Computed values

- TiCu [P21/m, #11], constrained to the TiPt lattice: r²SCAN net moment 0.49 μB per atom
- CrAuSe4 [P2/m]: GGA-PBEsol net moment 0.00 μB per atom
- MgYCo4 [F-43m, #216]: HSEsol net moment 0.96 μB per atom
- β-manganese monoboride, (100) in-plane biaxial strain of +1%: r²SCAN net moment 1.04 μB per atom [experiment: unstrained MnB (Pnma): saturation moment per atom 0.93 μB (VSM)]
- LaTi5Al4 [P4/mmm], on the lattice of LaSc5Al4: GGA-PBEsol (remark: doubtful) net moment 0.16 μB per atom
- Ca2Mn2Ge2C [C2/m]: r²SCAN (remark: doubtful: the run may have ended in a false, metastable or unconverged electronic or spin state) net moment 0.63 μB per atom
- YMn2Ge2 [I4/mmm, #139]: LDA net moment 0.70 μB per atom
- Fe5Ni [P4/mmm, #123], uniaxial strain ε = +1.5% along [001]: LDA+SOC (remark: not the ground state) net moment 2.06 μB per atom
- ScV3O4Br4 [Fmm2]: rVV10 net moment 0.50 μB per atom
- Y4Ti4Ga3Ge [I4mm]: HSE03 (remark: doubtful) net moment 0.32 μB per atom
- MgRuAl [Pmmm, #47]: SCAN net moment 0.11 μB per atom
- ZnMnSn [P4/nmm, #129], constrained to the MgMnSn lattice: AM05 net moment 0.92 μB per atom
- ReVS3Te [P3m1, #156]: LDA net moment 0.07 μB per atom
- Ce2CuO4 [Cmce]: r²SCAN net moment 0.22 μB per atom
- Co2ZnSn [Fm-3m, #225]: rMGGAC (remark: doubtful: the run may have ended in a false, metastable or unconverged electronic or spin state) net moment 0.27 μB per atom
- Ba2LaRuO6 [R-3, #148]: mTASK (remark: not the ground state) net moment 0.30 μB per atom
- CoPdAgIn [Pmmm, #47], applied [001]–[010] shear of +4.5%: HISS net moment 0.48 μB per atom
- Fe2Si [P-3m1], +2.25% shear strain between [0001] and [11-20]: SCAN+rVV10 (remark: doubtful) net moment 0.67 μB per atom
- manganese copper nitride [P-4m2, #115]: MS1 net moment 0.00 μB per atom
- Fe6ZnGe [P4/mmm, #123], +1.6% (001) biaxial strain, out-of-plane dimension fixed: LDA net moment 1.72 μB per atom
- Zr2VMo [R-3m, #166]: LDA net moment 0.00 μB per atom
- VTl2F4 [I4/mmm, #139], +2.4% (001) biaxial strain, out-of-plane dimension fixed: AM05+U net moment 0.43 μB per atom
- MnInAl2 [I4/mmm, #139]: GGA-PBEsol net moment 0.48 μB per atom
- Mg3VO4 [P2/c, #13]: r2SCAN0 net moment 0.00 μB per atom
- MnPdNi10 [C2/m, #12]: HSE (remark: doubtful: the cell isn't fully relaxed) net moment 1.11 μB per atom
- MnCr2CuN [P4/mmm, #123]: LDA (remark: doubtful) net moment 0.12 μB per atom
- CrSnO2 [P63/mmc], +1.5% biaxial strain in the (11-20) plane: LDA (VWN) net moment 0.73 μB per atom
- NdFeSi3 [I4mm, #107]: GGA-PBEsol net moment 0.61 μB per atom
- Ni2Ta4S7O5 [Amm2, #38]: GGA-PBEsol net moment 0.05 μB per atom
- manganese hexafluorozirconate [R-3, #148]: r²SCAN net moment 0.62 μB per atom
- Mn2Fe4Al3In3 [I4/mmm]: HISS net moment 1.63 μB per atom
- potassium hexafluororuthenate(V) [R-3, #148]: HSE net moment 0.38 μB per atom